First-principles data

At the GGA-PBE level, BiFeLa (Pnma, orthorhombic) shows an E<sub>f</sub> of -0.26 eV per atom. At the GGA-PBEsol level, fcc Ag shows an atomic volume of 16.6 A^3/atom. As measured, it has a volume of 17.05 Å³/atom (293 K, diffraction). At the GGA-PBEsol level, CrTiC<sub>2</sub> (R-3m, rhombohedral) (uniaxial [0001] strain of -2.4%) (remark: without LO-TO splitting) shows a highest phonon wavenumber at q = 0 (without LO–TO splitting) of 740 cm⁻¹. According to GGA-PBE, NaBaZrBiO6 (F-43m) (+2.4% biaxial strain in the (001) plane, other dimensions held) (remark: doubtful) has an average electron effective mass of 0.33 mₑ. At the GGA-PBE level, In<sub>2</sub>O<sub>3</sub> (Pbca, orthorhombic) (biaxially strained by +3% in the (001) plane) (remark: doubtful) shows a harmonic average of the effective mass of holes over crystal directions of 1.577 mₑ and an energy relative to the unstrained structure of 14.45 meV/atom. According to SevenNet-0 (machine-learned potential), tetragonal Sr3ZrIrO7 (I4mm) has an atomic volume of 14.7 A^3/atom. At the rev-vdW-DF2 level, PbSnSTe (R3m, rhombohedral) (1.5 GPa) shows an atomic volume of 28.2 A^3/atom. According to GGA-PBEsol, YInGaN3 (C2/m) (at 6 GPa) has a harmonic average of the effective mass of holes over crystal directions of 0.631 mₑ. According to LDA, W2Mo2Se3Te5 (Pm) (+1.5% biaxial strain in the (001) plane, other dimensions held) has a density of states N(E) averaged over approximately E<sub>F</sub> ± 0.4 eV of 0.326 states/eV per atom. According to r²SCAN, wurtzite CdSe (P63mc) has an average electron effective mass of 0.10 mₑ. Experimentally, it has an electron mass of 0.13 m_e (wurtzite, 300 K). At the PET-OMat-S (machine-learned potential) level, ordered Cd<sub>0.5</sub>Zn<sub>0.5</sub>Se (Cm, monoclinic) (biaxially strained by -0.8% in the (001) plane) shows an energy relative to the unstrained structure of 0.772 meV/atom and a mean in-plane stress (negative in compression) of -0.584 GPa. At the GGA-PBEsol level, ordered CdS<sub>0.125</sub>Se<sub>0.875</sub> (Pm, monoclinic) shows a harmonic average of the effective mass of holes over crystal directions of 0.179 mₑ.